First-principles data

| formula | symmetry | functional | V/N [Å3/atom] | observed |
|---|---|---|---|---|
| Ge4TeSe3 | R3m | DFT-PBE | 25.0 | - |
| YRu2Si2 | I4/mmm | DFT-PBEsol | 16.2 | - |
| monoclinic Al8In2P5Sb4As | Cm, #8 | DFT (r2SCAN) | 25.0 | - |
| triclinic As2Sb2Se2STe3 | P-1, #2 | PBE+D3(BJ) | 26.5 | - |
| orthorhombic ordered Sn0.5Si0.5O2 | C222_1, #20 | MACE-MPA-0+D3(BJ) (machine-learned potential) | 16.0 | - |
| rhombohedral AlScY2O6 | R3, #146 | DFT (r2SCAN) | 11.5 | - |
| tetragonal AlAs | I-4m2, #119 | DFT-PBEsol | 22.9 | AlAs (F-43m): volume 22.67 Å³/atom (diffraction) |
| orthorhombic NiSi | Pmmn, #59 | DFT (r2SCAN) | 11.3 | NiSi (Pnma): volume 12.10 Å³/atom (diffraction) |
| Pd2GeSi | P21/m | DFT-PBEsol | 15.2 | - |
| tetragonal TiZr2WN4 | P4/mmm, #123 | PET-OMat-S (machine-learned potential) | 11.1 | - |
| beta-SiC | - | DFT-PBEsol | 10.4 | volume 10.35 Å³/atom (diffraction) |
| rhombohedral Co2Fe3 | R-3m, #166 | DFT (LDA) | 10.6 | - |
| triclinic Hg2Cd4SSe5 | P1, #1 | PET-OMat-S+D3(BJ) (machine-learned potential) | 28.4 | - |
| RbGdS2 | R-3m | PET-OMat-S+D3(BJ) (machine-learned potential) | 27.2 | volume 27.71 Å³/atom (293 K, diffraction) |
| tetragonal SnBaF4 | - | PBEsol+D3 | 16.6 | - |
| Mg4Ti2SiGeO12 | R3 | SevenNet-l3i5+D3(BJ) (machine-learned potential) | 9.8 | - |
| tetragonal NbAs | I4_1md, #109 | DFT (LDA) | 16.9 | volume 17.39 Å³/atom (diffraction) |
| orthorhombic Sn2Au3Mn3 | Amm2, #38 | MACE-MPA-0 (machine-learned potential) | 18.1 | - |
| Hg4SnGeSe8 | C2 | DFT-PBE | 29.2 | - |
| orthorhombic NbTiO4 | Cmmm, #65 | MACE-MPA-0 (machine-learned potential) | 11.5 | - |
| rhombohedral GaInAsSb | R3m, #160 | DFT-PBEsol | 28.6 | - |
| 2H-AlCuO2 | - | rigid-ion Morse (force field) | 9.8 | volume 9.99 Å³/atom (diffraction) |
| orthorhombic ZrZn2Cu4GeS8 | Amm2, #38 | DFT-PBEsol | 18.9 | - |
| monoclinic ordered In0.75Al0.25N | Cm, #8 | GFN1-xTB (tight binding) | 16.1 | - |
| monoclinic AlAgCu4 | Pm, #6 | DFT-PBE | 13.4 | - |
| tetragonal AuPt | P4/mmm, #123 | DFT (LDA) | 15.7 | - |
| InAl2As3 | P3m1 | DFT-PBEsol | 24.6 | - |
| HfZrGe2Si2 | F222 | DFT-PBEsol | 16.7 | - |
| tetragonal Hg2ZnMgTe4 | I-4, #82 | DFT-PBEsol | 32.4 | - |
| tetragonal Bi2LaLi | P4/nmm, #129 | PET-OMat-S (machine-learned potential) | 28.8 | - |
| GeSi3O8 | Cmmm | SevenNet-l3i5 (machine-learned potential) | 8.4 | - |
| WNi | P4/mmm | DFT-PBEsol | 13.0 | - |